MACE-MPA-0 (machine-learned potential) run on AlV₃ in P6₃/mmc finished: cell volume per atom = 14 Å³ per atom
MACE-MPA-0 (machine-learned potential) run on MgHfTiO5 in Cmc21 finished: cell volume per atom = 13 Å³ per atom
SevenNet-0 (machine-learned potential) run on Co₈MoWTi₂ in P3m1 finished: cell volume per atom = 12 Å³ per atom
LDA run on In₂Hf₂C in R3̄m finished: cell volume per atom = 19 Å³ per atom
r2SCAN run on monoclinic TbHO₂ finished: cell volume per atom = 11 Å³ per atom
SCAN+rVV10 run on MnRbSe₂ in I4̄m2 finished: cell volume per atom = 28 Å³ per atom
r2SCAN run on InY₅N₆ in P2/m finished: cell volume per atom = 14 Å³ per atom
HSE06 run on Sn₅Zn₂Hf₄ in P2/m finished: cell volume per atom = 21 Å³ per atom
PBEsol run on CoPtCuAl3 in Cmmm finished: cell volume per atom = 13 Å³ per atom
HSE06 run on CaSr₅O₆ in C2/m finished: cell volume per atom = 17 Å³ per atom
r2SCAN run on HgSnBi2 in P4/mmm finished: cell volume per atom = 31 Å³ per atom
r2SCAN+D3(BJ) run on CN₂OSe₂ in P2₁2₁2₁, at a pressure of 1 GPa finished: cell volume per atom = 17 Å³ per atom
MACE-MPA-0 (machine-learned potential) run on CrGeAl₂ in I4/mmm finished: cell volume per atom = 14 Å³ per atom
HSE06+D3(BJ) run on 2H-TaTe₂ finished: cell volume per atom = 25 Å³ per atom; vs experimental value: TaTe2 (C2/m): volume 26.32 Å³/atom (diffraction)
r2SCAN run on NiPt₂Ti₃Si₃ in P3m1, uniaxial [112̄0] strain of -1% finished: cell volume per atom = 16 Å³ per atom
LDA run on SnCdF₆ in R3̄ finished: cell volume per atom = 13 Å³ per atom; vs experimental value: volume 15.06 Å³/atom (diffraction)
rev-vdW-DF2 run on HgN3 in P21/c, at 0.5 GPa finished: cell volume per atom = 16 Å³ per atom
PET-OMat-S (machine-learned potential) run on Sn₄CuPt₃Ba₂ in P4̄m2, at a pressure of 1.5 GPa finished: cell volume per atom = 24 Å³ per atom
PBEsol run on SrAg2Se2 in C2/c (remark: doubtful: it relaxed to a cell whose proportions differ from the given one's by over 8%) finished: cell volume per atom = 24 Å³ per atom
PET-MAD-S 1.6 (machine-learned potential) run on NaLiRaSnSe4 in I-4 finished: cell volume per atom = 30 Å³ per atom
r2SCAN run on NbLiN₂ in R3̄m finished: cell volume per atom = 12 Å³ per atom
MACE-MPA-0 (machine-learned potential) run on CdNiMg₂ in Fm3̄m finished: cell volume per atom = 17 Å³ per atom
PBEsol run on wurtzite InAs in P6₃mc, uniaxial [0001] strain of +1% finished: cell volume per atom = 28 Å³ per atom; vs experimental value: unstrained InAs (F-43m): volume 27.79 Å³/atom (diffraction)
vdW-DF-C09 run on ZnSnPb₅Se₇ in R3m, at a pressure of 3 GPa finished: cell volume per atom = 26 Å³ per atom
LDA run on Mn₃Si in Fm3̄m, uniaxial [111] strain of -0.5% finished: cell volume per atom = 10 Å³ per atom; vs experimental value: unstrained Mn3Si (Fm-3m): volume 11.71 Å³/atom (diffraction)
r2SCAN run on Ga₂CoTi₆ in P6̄2m finished: cell volume per atom = 16 Å³ per atom
MACE-MPA-0 (machine-learned potential) run on Ni in Fm-3m, +1.5% uniaxial strain along [111] finished: cell volume per atom = 11 Å³ per atom; vs experimental value: unstrained Ni (Fm-3m): volume 10.94 Å³/atom (293 K, diffraction)
MACE-MPA-0 (machine-learned potential) run on Bi₄La₂O₈BrCl in I4/mmm finished: cell volume per atom = 19 Å³ per atom
HSE06 run on PbSi₅Ge₆ in P3m1, at a pressure of 1 GPa finished: cell volume per atom = 23 Å³ per atom
PET-OMat-S (machine-learned potential) run on CoCu in P-3m1, at 10 GPa finished: cell volume per atom = 11 Å³ per atom
PET-MAD-S 1.6 (machine-learned potential) run on LiNaFr₂Se₂ in P4̄m2, uniaxial [100] strain of -1.5% finished: cell volume per atom = 33 Å³ per atom
r2SCAN run on pyrite IrO₂, (001) in-plane biaxial strain of -3% finished: cell volume per atom = 10 Å³ per atom; vs experimental value: unstrained IrO2 (P42/mnm): volume 10.68 Å³/atom (diffraction)